Crystal; Space group; System; Functional; Remark; Result; experimental value
TiNi; P21/m, #11; +1% strain applied along the [100] axis; r²SCAN; without LO-TO splitting; highest optical phonon frequency at Γ 258 1/cm; -
GaAu2Ni; Pmmm, #47; -; WC; -; "average DOS within approximately ±0.2 eV of the Fermi level 0.606 states/eV per atom; mean carrier speed at the Fermi energy 5.022 10⁵ m/s"; -
InZr3N; Pm-3m, #221; -; vdW-DF-cx; without LO-TO splitting; highest optical phonon frequency at Γ 517 1/cm; -
calcium fluoride; Pnnm, #58; -; PBEsol+D3; -; average volume per atom 15.4 A^3/atom; CaF2 (Fm-3m): volume 13.58 Å³/atom (diffraction)
Al2Te5; I4/m, #87; -; GGA-PBEsol; -; average volume per atom 30.5 A^3/atom; -
Ru2PbO6; P-31m, #162; using the PbMn2O6 cell parameters; GGA-PBEsol; without LO-TO splitting; highest optical phonon frequency at Γ 641 1/cm; -
SnMgBr6; R-3, #148; biaxially strained by +1.5% in the (0001) plane; r²SCAN; -; average volume per atom 29.5 A^3/atom; -
Ca2OTe; P4/nmm, #129; -; r²SCAN; -; enthalpy of formation -2.55 eV atom⁻¹; -
AlB3PAs3; Pm; -; GGA-PBEsol; -; bulk modulus 117 GPa; -
ScLaAs; P4/nmm, #129; -; MACE-MPA-0 (machine-learned potential); -; "Voigt–Reuss–Hill shear modulus 33.38 GPa; modulus of elasticity (Hill average) 84.06 GPa; single-crystal elastic constant C11 102.0 GPa; single-crystal elastic constant C12 56.98 GPa; single-crystal elastic constant C13 28.30 GPa; single-crystal elastic constant C33 96.78 GPa"; -
ZnCd6Se7; R3m, #160; -; GGA-PBEsol; without LO-TO splitting; highest optical phonon frequency at Γ 222 1/cm; -
scandium tantalate; I41md, #109; -; GW (G0W0@HSE06); -; calculated band gap 5.35 eV; -
MoN2F4; P-1, #2; pressure: 4 GPa; HSE; -; calculated band gap 1.99 eV; -
Heusler GaIr2Mn; -; -; rev-vdW-DF2; -; net magnetization 1.01 μB/atom; -
PdCaSi; P4/nmm, #129; -; HSE; -; frequency of the lowest Γ-point optical mode (negative values denote imaginary frequencies) 92.74 1/cm; -
Al3InP3Sb; P3m1, #156; -; TASK; -; calculated band gap 1.31 eV; -
Hg6STe5; C222, #21; -; DFT-LDA; -; calculated band gap 0.00 eV; -
SrCaNBr; R-3m; -; PET-OMAD-S+D3(BJ) (machine-learned potential); -; "Voigt–Reuss–Hill shear modulus 38.75 GPa; modulus of elasticity (Hill average) 95.42 GPa; single-crystal elastic constant C11 114.9 GPa; single-crystal elastic constant C12 32.94 GPa; single-crystal elastic constant C13 32.61 GPa; single-crystal elastic constant C33 107.0 GPa"; -
TeSO6; R-3, #148; -; DFT-LDA; -; "single-crystal elastic constant C13 109.8 GPa; single-crystal elastic constant C33 390.9 GPa; single-crystal elastic constant C44 226.8 GPa; νH 0.128; longitudinal wave speed cL in a polycrystal 7.827 km/s; shear sound speed (polycrystalline) 5.113 km/s"; -
LaCN2Cl; P21/m, #11; -; r²SCAN; -; average volume per atom 16.1 A^3/atom; volume 15.92 Å³/atom (diffraction)
KTlH2Cl4; I422; -; B3LYP; -; calculated minimum direct band gap 5.693 eV; -
SnMnZn; P4/nmm, #129; -; DFT-LDA; not the ground state; "average DOS within approximately ±0.2 eV of the Fermi level 0.784 states/eV per atom; DOS spin polarization near EF -30.45 %; largest local spin magnetic moment μ_spin 2.572 μB"; -
Ga2In3P4Sb; Cm, #8; [100]–[010] shear strain: +2.25%; GLLB-SC; -; calculated minimum direct band gap 0.969 eV; -
LiScAuIn; F-43m; -; SCAN0; -; calculated band gap 1.14 eV; -
CuY3; P4/mmm, #123; -; rMS-RPBEl; -; average volume per atom 27.5 A^3/atom; -
Cu6CdSi; P-6m2, #187; -; GGA-PBEsol; -; "frequency of the lowest Γ-point optical mode (negative values denote imaginary frequencies) 75.94 1/cm; ρph(300 K) in the ab plane 10.52 μΩ·cm; phonon contribution to the c-axis resistivity at 300 K 6.335 μΩ·cm; total EPC strength λ 0.339; 300 K electron mean free path 11.84 nm"; -
Sn7GeAs8Se8; P2, #3; -; rVV10; -; enthalpy of formation -0.17 eV atom⁻¹; -
Al2Ru3Mo; P4/mmm, #123; -; r²SCAN; -; frequency of the lowest Γ-point optical mode (negative values denote imaginary frequencies) 121.3 1/cm; -
B11 AgTi; -; -; PBEsol+SOC; -; average DOS within approximately ±0.2 eV of the Fermi level 0.491 states/eV per atom; -
Al3BN3P; P3m1, #156; -; r²SCAN; -; calculated band gap 1.88 eV; -
zirconium monotelluride; P4/nmm, #129; biaxially strained by +2.4% in the (001) plane; HSE06+D3(BJ); -; average volume per atom 23.2 A^3/atom; unstrained ZrTe (P-6m2): volume 23.63 Å³/atom (diffraction)
indium monoxide; I4/mmm, #139; -; HSE; -; calculated minimum direct band gap 1.678 eV; -